HSE06 hybrid DFT gives Sc2TaNbO8 (P2) a calculated electronic band gap of 5.24 eV. GGA-PBE gives ordered Cd0.5Hg0.5Cl2 (C2/m) a calculated electronic band gap of 2.33 eV. DFT-LDA predicts that ordered Ga0.6Al0.4P (R3m) has a calculated electronic band gap of 1.43 eV. DFT-LDA gives h-BN (uniaxially strained by -0.75% along [0001]) a calculated electronic band gap of 3.32 eV. Experiment gives unstrained BN (hexagonal, P63/mmc) a band gap of 6.4 eV (approximate). PBE+D3(BJ) gives Al3B5N8 (P3m1) a calculated electronic band gap of 0.00 eV. DFT-LDA predicts that CdInGaO4 (Imma) (-2.25% biaxial (100) strain at constant perpendicular cell length) has a calculated electronic band gap of 1.04 eV. r2SCAN meta-GGA predicts that ordered Si0.5Ge0.25Sn0.25 (Pm) (biaxially strained by +1.5% in the (010) plane) has a calculated electronic band gap of 0.00 eV. HSE06 hybrid DFT predicts that MgGeN2 (P3m1) has a calculated electronic band gap of 1.45 eV. In experiments on MgGeN2 (Pna21), the band gap is 4.28 eV (film, optical transmittance).